Computed values

Task: estimate the PBEsol result for the calcium palladium selenide Ca4PdSe6 (R-3c, rhombohedral).
Answer: c33 72.41 GPa, c44 7.72 GPa and speed of sound (longitudinal, polycrystalline) 3.463 km/s

Q: What does SOGGA give for Ag2Cu4Al (Imm2)?
A: The cell volume per atom is 13.2 Å³ per atom.

Q: What does PBEsol give for intermetallic TiCoPtAl (I-4m2, tetragonal) (remark: without LO-TO splitting)?
A: The highest Γ-point phonon frequency is 363 cm⁻¹.

Task: estimate the r2SCAN result for intermetallic Y2TiIr3 (P4/mmm, tetragonal).
Answer: density 12.22 g/cm³, mean NN distance 2.804 Å, lattice parameter a 3.185 Å, c 10.75 Å and mean distance d_avg of the 8 nearest atoms from the Ti site 2.687 Å

Task: estimate the rev-vdW-DF2 result for Xe (xenon) (P63/mmc, hexagonal) (under 2 GPa).
Answer: direction-averaged hole mass mh (harmonic mean) 1.022 mₑ

Q: What does r2SCAN give for AlBP2 (R3m, rhombohedral) (lattice fixed to that of AlBAs2)?
A: The c33 is 190.2 GPa, the c44 is 59.11 GPa, the Poisson's ratio (Hill) is 0.130, the speed of sound (longitudinal, polycrystalline) is 7.959 km/s, the transverse acoustic velocity vT in polycrystalline form is 5.192 km/s and the ΘD (elastic) is 644.0 K.

Task: estimate the B3LYP result for the lithium lutetium nickel silicide LiLuNiSi (F-43m, cubic).
Answer: calculated bandgap energy 1.32 eV

Task: estimate the HSE06 result for SnBe2GePAs3 (P1, triclinic).
Answer: calculated minimum direct band gap 1.637 eV

Task: estimate the MS0 result for intermetallic Hf2Mo (C2/m, monoclinic) (remark: doubtful: it includes the strain energy of another functional's geometry).
Answer: formation energy per atom -0.05 eV atom⁻¹

Q: What does HISS give for the magnesium silver bismuth antimonide Mg4Ag4Bi3Sb (I4mm, tetragonal)?
A: The calculated bandgap energy is 0.00 eV.

Task: estimate the PET-OMAD-S (machine-learned potential) result for In2Y2Ge2N (I4/mmm, tetragonal).
Answer: G_VRH 38.82 GPa, Hill-averaged Young's modulus 99.65 GPa, c11 129.3 GPa, c12 48.39 GPa, c13 39.89 GPa and c33 180.8 GPa

Q: What does SevenNet-l3i5 (machine-learned potential) give for Ca6SiGeO2 (P4/mmm)?
A: The formation energy per atom is -1.52 eV atom⁻¹.

Task: estimate the LDA result for NiCu6Al7 (P2/m).
Answer: calculated bandgap energy 0.00 eV

Task: estimate the EAM (force field) result for Ti3MoPd2 (P-3m1) (at 12 GPa).
Answer: cell volume per atom 15.8 Å³ per atom

Q: What does PBEsol give for Sc5Sb4Se (I4/m, tetragonal)?
A: The cell volume per atom is 23.5 Å³ per atom.

Task: estimate the r2SCAN result for intermetallic Ta3Os (Pm-3n, cubic) (uniaxially strained by -1.5% along [110]).
Answer: calculated bandgap energy 0.00 eV

Q: What does DD-r2SCANH give for Zr2SOH2Br2 (Pm) (+2.4% shear strain between [100] and [010])?
A: The absorption edge at α = 10 μm⁻¹ is 3.998 eV, the reflectivity R(λ = 589 nm) is 18.03 %, the optical constant n at 589 nm is 2.476, the extinction coefficient at 589 nm is 0.000, the optical constant n at 193 nm is 2.690 and the extinction coefficient at 193 nm is 1.553.

Q: What does HSE06 give for Sn2Hg2AsSb3 (Amm2, orthorhombic) (remark: doubtful: it includes the strain energy of another functional's geometry)?
A: The formation energy per atom is 0.02 eV atom⁻¹.

Task: estimate the r2SCAN+rVV10 result for SnGeSSe (Pm, monoclinic).
Answer: lattice parameter a 4.535 Å, length of lattice vector b 3.877 Å, c 22.00 Å, density 5.191 g/cm³, mean NN distance 2.565 Å and conventional unit cell angle β 90.03 °

Task: estimate the LDA result for intermetallic VCo3 (Pm-3m, cubic) (biaxially strained by +3% in the (111) plane, cell otherwise fixed).
Answer: electronic DOS in a window of about ±0.2 eV centered on the Fermi energy 0.891 states/eV per atom, ⟨vF⟩ 2.712 10⁵ m/s, strain energy Es 39.68 meV atom⁻¹ and direction-averaged in-plane stress σip (positive for tension) 19.05 GPa

Q: What does PET-MAD-S 1.6 (machine-learned potential) give for ordered Mg0.5Zn0.5O (C2/m, monoclinic) (biaxially strained by +3% in the (001) plane, cell otherwise fixed)?
A: The strain energy Es is 20.49 meV atom⁻¹ and the direction-averaged in-plane stress σip (positive for tension) is 10.76 GPa.

Q: What does r2SCAN give for the lithium rhenium sulfide Li2ReS3 (R-3c, rhombohedral)?
A: The electronic DOS in a window of about ±0.4 eV centered on the Fermi energy is 0.462 states/eV per atom.

Q: What does PBEsol give for intermetallic AlCu5 (P2/m, monoclinic) (remark: without LO-TO splitting)?
A: The highest Γ-point phonon frequency is 322 cm⁻¹.

Task: estimate the LDA result for D03 trimanganese silicide (+1% biaxial strain parallel to (001)).
Answer: electronic DOS in a window of about ±0.2 eV centered on the Fermi energy 1.207 states/eV per atom, ⟨vF⟩ 1.703 10⁵ m/s, spin polarization near the Fermi level 52.35 % and largest local spin magnetic moment μ_spin 1.862 μB
In experiments on unstrained Mn3Si (D0_3, Fm-3m), the ordered moment is 1.72 μB (for Mn, 4.2 K, C site).

Q: What does LDA give for the potassium barium antimonide KBaSb (F-43m, cubic) (remark: doubtful)?
A: The ε∞ (isotropic average) is 6.348 and the long-wavelength refractive index n∞ averaged over polarisation directions is 2.520.

Task: estimate the PBEsol result for AlLaOSe2 (P4/nmm, tetragonal).
Answer: calculated bandgap energy 1.13 eV

Q: What does MS1 give for intermetallic FeCo4Ni4 (I4/mmm, tetragonal)?
A: The electronic DOS in a window of about ±0.2 eV centered on the Fermi energy is 0.954 states/eV per atom, the spin polarization near the Fermi level is -69.63 % and the largest local spin magnetic moment μ_spin is 2.834 μB.

Task: estimate the PBEsol result for intermetallic PdNi6In3Sn2 (P-3m1, trigonal).
Answer: cell volume per atom 14.6 Å³ per atom

Task: estimate the HSE06+D3(BJ) result for the vanadium niobium tungsten selenide VNb2WSe8 (Pmm2, orthorhombic).
Answer: calculated bandgap energy 0.00 eV

Q: What does HSE06 give for CoNi4Al5 (P3m1) (-1.2% biaxial strain in the (0001) plane)?
A: The calculated bandgap energy is 0.00 eV.

Task: estimate the rigid-ion Morse (force field) result for anatase-type tin(IV) oxide.
Answer: compression modulus 168 GPa
In the lab, SnO2 (P42/mnm) shows a bulk modulus of 212.3 GPa (single crystal, 298 K, ultrasonic pulse superposition).

Task: estimate the r2SCAN result for the iron manganese silicide Fe3MnSi4 (R3, rhombohedral).
Answer: formation energy per atom -0.29 eV atom⁻¹